Computed values

crystal & symmetry & case & theory & mean atomic volume [Å3/atom] & lab value \\
\hline
lanthana & P6/mmm & started as P321 & DFT (PBEsol) & 22.3 & La2O3 (Ia-3): volume 18.62 Å³/atom (diffraction) \\